First-principles data

InGaPSb (Pmm2), +2% biaxial strain in the (100) plane | mBJ (remark: doubtful: the gap is so narrow that the bands may be crossed or inverted) | calculated E_g (direct): 0.095 eV
tetragonal MgZn2O3 (magnesium zinc oxide) (No. 119), at 15 GPa | PET-OMat-S (machine-learned potential) | atomic volume: 11 Å³/atom
double perovskite Ba2ScSbO6, +2.25% biaxial strain in the (001) plane | HSE | calculated E_g (direct): 5.086 eV [measured: unstrained Ba2ScSbO6 (Fm-3m): band gap = 4.2 eV (powder, diffuse reflectance)]
triclinic Cs2S2O5 (No. 1) | HSE | calculated energy gap: 5.2 eV
tetragonal AgInGeSe4 (No. 82), +0.5% uniaxial strain along [001] | r²SCAN (remark: without LO-TO splitting) | highest phonon wavenumber at q = 0 (without LO–TO splitting): 273 1/cm
tetragonal BeCd4S5 (beryllium cadmium sulfide) (No. 82), at 1 GPa | GGA-PBEsol (remark: without LO-TO splitting) | highest phonon wavenumber at q = 0 (without LO–TO splitting): 513 1/cm
orthorhombic BaTeSeS (No. 25) | HSE (remark: doubtful: the cell and its end members may not have kept one structure) | energy relative to the composition-weighted average of BaTeSe2 and BaTeS2 in their P4mm forms: 13.30 meV/atom
rhombohedral Sr2LiO2Br (No. 166) | SG4 | ⟨ε_∞⟩: 3.341 | directionally averaged long-wavelength refractive index: 1.828 | n_e − n_o: -0.108
perovskite KTaO3 | DFT-LDA | ⟨ε_∞⟩: 5.503 | directionally averaged long-wavelength refractive index: 2.346 | n_e − n_o: 0.000 [measured: electronic permittivity = 4.592, refractive index = 2.2425 (at 589 nm)]
cubic RuPtZnAl intermetallic (No. 216) | r²SCAN | electron-phonon resistivity at 300 K: 4 μΩ·cm
Ti3C2Ge MAX phase, +0.8% biaxial strain in the (0001) plane | GGA-PBEsol | phonon contribution to the basal-plane electrical resistivity at 300 K: 14.07 μΩ·cm | ρ_c (phonon-limited, 300 K): 19.35 μΩ·cm | λ_ep: 0.240 | 300 K electron mean free path: 10.91 nm [measured: unstrained Ti3C2Ge (P63/mmc): resistivity = 26 μΩ cm (295 K)]
orthorhombic TaPd2 intermetallic (No. 71), +1.2% biaxial strain in the (001) plane | GGA-PBEsol | calculated energy gap: 0.0 eV
tetragonal SrCuSeF (No. 129), +1% uniaxial strain along [110] | HSE | average lateral strain: -0.351 %
SiGe (P-3m1), -0.75% biaxial strain in the (0001) plane | HSE | calculated E_g (direct): 0.911 eV | total energy per atom referenced to zero strain: 1.885 meV/atom | avg. in-plane stress (+ = tension): -1.695 GPa
hexagonal KIF2 (No. 194), +3% biaxial strain in the (10-10) plane | PET-MAD-S 1.6 (machine-learned potential) | total energy per atom referenced to zero strain: 4.641 meV/atom | avg. in-plane stress (+ = tension): 0.896 GPa
orthorhombic CsNa2F3 (cesium sodium fluoride) (No. 71) | AM05 | atomic volume: 18 Å³/atom